Calculated properties

CuGeF4 in C2/c (at 3 GPa) was studied in MACE-MPA-0 (machine-learned potential), where its volume equals 13.2 Å³/atom.
Al2NiRu4W in R-3m was studied in SevenNet-l3i5 (machine-learned potential), where its volume equals 13.7 Å³/atom.
ordered HfGe0.5Si0.5O4 in I-4 was studied in r²SCAN, where its volume equals 9.9 Å³/atom.
Within r²SCAN, ordered Mg0.5Cd0.5Mn2SSe2 in P1 (remark: not the ground state) is found to have a volume of 25.1 Å³/atom.
Within r²SCAN, InTlHf2Sc4 in P4/mmm is found to have a volume of 22.9 Å³/atom.
Cs4Tl4Te4SeS in P-1 (-1.5% biaxial strain in the (001) plane) was studied in PET-OMat-S+D3(BJ) (machine-learned potential), where its volume equals 41.8 Å³/atom.
Within HISS, Co2NiAgAl4 in Pmm2 (remark: doubtful) is found to have a volume of 13.0 Å³/atom.
Hg2SnMg2S5 in R3m (at 8 GPa) was studied in PET-OMAD-S (machine-learned potential), where its volume equals 18.0 Å³/atom.
Within r²SCAN+rVV10+SOC, SrBaSbBr in R3m is found to have a volume of 38.8 Å³/atom.
antiperovskite InSc3N in Pm-3m (at 4.5 GPa) was studied in r²SCAN, where its volume equals 17.1 Å³/atom. As measured, InSc3N (Pm-3m) at ambient pressure has a volume of 17.60 Å³/atom (diffraction).
NbSnPtTe6 in R3 was studied in rVV10, where its volume equals 30.5 Å³/atom.
NiZr2SbP in P63/mmc (+2.4% (0001) biaxial strain) was studied in r²SCAN, where its volume equals 18.7 Å³/atom.
Within r²SCAN+D3(BJ)-ATM, SnAlRu3Y in P63/mmc is found to have a volume of 18.0 Å³/atom.
Within r²SCAN, KRbGeF6 in P312 is found to have a volume of 18.9 Å³/atom.
Within HSE06, ordered In0.75Al0.25P0.75As0.25 in P3m1 (-1.5% (0001) biaxial strain) is found to have a volume of 24.4 Å³/atom.
SnSr6SiNF in F-43m was studied in GGA-PBEsol, where its volume equals 26.6 Å³/atom.
In5AgNi3 in I-4m2 was studied in r²SCAN, where its volume equals 19.2 Å³/atom.
Within r²SCAN, AlNiCoTi in P4222 is found to have a volume of 12.4 Å³/atom.
Within rMS-RPBEl, Mn3O in P6322 (remark: not the ground state; doubtful) is found to have a volume of 13.6 Å³/atom.
InLaSeTe in R3m was studied in HSE06, where its volume equals 34.8 Å³/atom.
Within GGA-PBEsol, Ni3AgSb2Bi in Cm (+1.5% axial strain in the [001] direction) is found to have a volume of 17.8 Å³/atom.
Al3In3P2Sb3As in P1 was studied in GGA-PBEsol, where its volume equals 27.5 Å³/atom.
Within r²SCAN, Al4ZrTi2O12 in R-3 (-3% uniaxial strain along [11-20]) is found to have a volume of 9.7 Å³/atom.
PbFe2Ba3O9 in P-3m1 was studied in SevenNet-l3i5 (machine-learned potential) (remark: not the ground state), where its volume equals 14.2 Å³/atom.
Hg3Be2SSe4 in R3m was studied in BEEF-vdW, where its volume equals 24.7 Å³/atom.
Within HISS, Pd3AuY2 in P4mm is found to have a volume of 19.7 Å³/atom.
Within MACE-MPA-0 (machine-learned potential), BaSr2CaSb2O in I4mm is found to have a volume of 31.4 Å³/atom.
Ni6HfGe6 in P6/mmm (+0.75% (0001) biaxial strain) was studied in HSE06, where its volume equals 13.3 Å³/atom.
IrMnLiO6 in P312 was studied in GGA-PBEsol (remark: doubtful), where its volume equals 10.5 Å³/atom.
Within GGA-PBEsol, SrCd2As2 in P-3m1 (-0.8% uniaxial strain along [0001]) is found to have a volume of 25.0 Å³/atom.
Within r²SCAN+rVV10, C10H14O4Pt in P-1 (-1.6% (001) biaxial strain) is found to have a volume of 8.8 Å³/atom. Experiment gives unstrained C10H14O4Pt (P-1) a volume of 9.54 Å³/atom (200 K, diffraction).
Within SevenNet-l3i5 (machine-learned potential), Ni3RuY4 in I4/mmm is found to have a volume of 19.7 Å³/atom.